{"formula": "Be2SiO4", "sg": "R-3, no. 148", "xc": "rev-vdW-DF2", "mean atomic volume [Å³ per atom]": 8.9, "expt.": "volume = 8.82 Å³/atom (diffraction)"}
{"formula": "Hf3Si2", "sg": "P4/mbm, no. 127", "xc": "DFT-LDA", "enthalpy of formation [eV atom⁻¹]": -0.87}
{"formula": "InGdBa2Se5", "sg": "Cmc21, no. 36", "xc": "AM05", "Gd spin moment [Bohr magnetons]": 6.88}
{"formula": "sphene (TiCaSiO5)", "sg": "C2/c, no. 15", "xc": "MS2", "unit cell dimension a [Å]": 6.578, "b [Å]": 8.695, "lattice parameter c [Å]": 7.044, "angle β between lattice vectors a and c [°]": 113.88}
{"formula": "InP", "xc": "AM05", "remark": "without LO-TO splitting", "highest-frequency Γ mode without LO–TO splitting [cm⁻¹]": 294, "expt.": "highest zone-centre phonon = 308.2 cm⁻¹ (zincblende, 4.2 K, quoted from earlier work)"}
{"formula": "Sn3MgCs2Se8", "sg": "P212121, no. 19", "xc": "DFT-LDA", "unit cell dimension a [Å]": 7.741, "b [Å]": 12.235, "lattice parameter c [Å]": 18.088, "expt.": "a = 7.905, b = 12.766, c = 18.474 Å (293 K, diffraction, on the paper's own axes)"}
{"formula": "MgBr2", "sg": "P-3m1", "xc": "DFT-LDA", "unit cell dimension a [Å]": 3.764, "lattice parameter c [Å]": 6.110, "expt.": "a = 3.81, c = 6.26 Å (powder X-ray diffraction)"}
{"formula": "Mn7SiO12", "sg": "I41/acd, no. 142", "xc": "vdW-DF3-opt2", "calculated smallest direct gap [eV]": 0.14}